First-principles data

formula, space group, case, experimental value, method, remark, result
PdPt4Ni3, "I4/mmm, #139", -, -, r²SCAN+rVV10, -, net magnetic moment 0.58 μB/atom
Mo3CrAl2C2, "P3m1, #156", applied [1-100]–[11-20] shear of +4.5%, -, TPSS, -, density of states within about 0.2 eV of the Fermi level 0.667 states/eV per atom
Zr3GaC, "Pm-3m, #221", -, -, PET-OMat-S (machine-learned potential), -, bulk modulus 137 GPa
Sr4Au3Sb, "I4/mmm, #139", "(001) plane strained biaxially by +2%, remaining dimensions unchanged", -, BLYP, -, density of states within about 0.2 eV of the Fermi level 0.591 states/eV per atom
Zr2NbCo2, "Immm, #71", -, -, r2SCAN meta-GGA, without LO-TO splitting, highest zone-center phonon frequency 247 cm-1
Cu3CdSn2O6, "P4mm, #99", -, -, rev-vdW-DF2, -, volume 13.0 Å³/atom
FeRh2S4, "P-1, #2", -, -, HISS, doubtful: the cell isn't fully relaxed, volume 16.5 Å³/atom
C14H14Cl2N2OHg, P-1, -, "volume 11.55 Å³/atom (293 K, diffraction)", rVV10, -, volume 10.9 Å³/atom
Fe5CoNi, "R3m, #160", "(10-10) plane strained biaxially by +4.5%, remaining dimensions unchanged", -, MACE-MPA-0 (machine-learned potential), -, "energy relative to the unstrained cell 41.45 meV/atom; mean in-plane stress, positive in tension 12.44 GPa"
MgHg2Te3, "P-3m1, #164", -, -, PET-OMAD-S (machine-learned potential), -, elastic constant C44 9.91 GPa; Poisson's ratio (Hill average) 0.388; longitudinal speed of sound in a polycrystal 2.751 km/s; transverse speed of sound in a polycrystal 1.177 km/s; elastic Debye temperature 132.3 K
molybdenum hexafluoride, "P-31m, #162", 0.5 GPa, MoF6 (Pnma) at ambient pressure: volume 14.16 Å³/atom (diffraction), HSE06+D3, -, volume 14.4 Å³/atom
Hf2MgSi2, "Immm, #71", -, -, r2SCAN meta-GGA, -, density of states within about 0.2 eV of the Fermi level 0.278 states/eV per atom
Ag9Cu, "P4/m, #83", biaxially strained by -1.5% in the (100) plane, -, PET-OMAD-S (machine-learned potential), -, volume 15.9 Å³/atom
Ge5Se6, "R-3m, #166", -, -, rev-vdW-DF2, -, density of states within about 0.4 eV of the Fermi level 0.463 states/eV per atom
D019 Fe3Ge, "P63/mmc, #194", -, "saturation moment per atom 1.65 μB (hexagonal D0_19 (ε), 0 K)", r2SCAN meta-GGA, -, net magnetic moment 1.91 μB/atom
ScAgOSe, P4/nmm, -, -, SevenNet-l3i5 (machine-learned potential), -, volume 17.3 Å³/atom
Tl2SnI6, "Fm-3m, #225", -, -, HSE06 hybrid DFT, -, calculated band gap 0.59 eV
TiMoAuAl5, "Pmm2, #25", -, -, HSE06 hybrid DFT, -, bulk modulus 138 GPa
Ga3As2Sb, Immm, -, -, r2SCAN meta-GGA, -, volume 20.5 Å³/atom
Au4Ag2Cd3, "C2/m, #12", biaxially strained by -2.4% in the (010) plane, -, HSE12s, "doubtful: the k-mesh, or the interpolation on it, may be too coarse", volume 18.7 Å³/atom
rock-salt SnTe, Fm-3m, +1.5% uniaxial strain along [111], -, vdW-DF-cx, -, "energy relative to the unstrained cell 0.693 meV/atom; uniaxial stress, positive in tension 0.505 GPa"
VAsSiO, "Pmma, #51", -, -, DFT-LDA, -, density of states within about 0.2 eV of the Fermi level 0.560 states/eV per atom; spin polarisation near the Fermi level 30.33 %; largest spin moment on one atom 1.263 μB
MgAuSb, "F-43m, #216", biaxially strained by +2% in the (001) plane, -, PET-OMAD-S (machine-learned potential), -, volume 22.7 Å³/atom
BaRh2B2, "I4/mmm, #139", -, -, HSE06 hybrid DFT, -, density of states within about 0.2 eV of the Fermi level 0.152 states/eV per atom
Na2VS2F, C2/m, -, -, DFT-LDA, -, density of states within about 0.4 eV of the Fermi level 0.459 states/eV per atom; largest spin moment on one atom 1.220 μB
Rb2TlAs, Amm2, -, -, SevenNet-0 (machine-learned potential), -, formation energy -0.37 eV/atom
Ba2Mg4InSn3, P-4m2, -, -, DFT (PBEsol), -, calculated band gap 0.00 eV
C4H6N4O3Se2, "P-1, #2", -, -, HSE06+D3, -, volume 11.4 Å³/atom
MgScPt4Si2, "Amm2, #38", -, -, PET-OMAD-S (machine-learned potential), without LO-TO splitting, highest zone-center phonon frequency 413 cm-1
FeZn6, "Fm-3m, #225", non-spin-polarized, -, HSE06 hybrid DFT, -, density of states within about 0.4 eV of the Fermi level 0.275 states/eV per atom
LaIrH6, "R-3m, #166", -, -, PET-OMat-S (machine-learned potential), -, shear modulus (Hill average) 35.54 GPa; Young's modulus (Hill average) 90.26 GPa; elastic constant C11 128.3 GPa; elastic constant C12 35.44 GPa; elastic constant C13 37.19 GPa; elastic constant C33 113.0 GPa
orthorhombic perovskite strontium molybdate(IV), "Imma, #74", -, -, rev-vdW-DF2, doubtful, density of states within about 0.2 eV of the Fermi level 0.395 states/eV per atom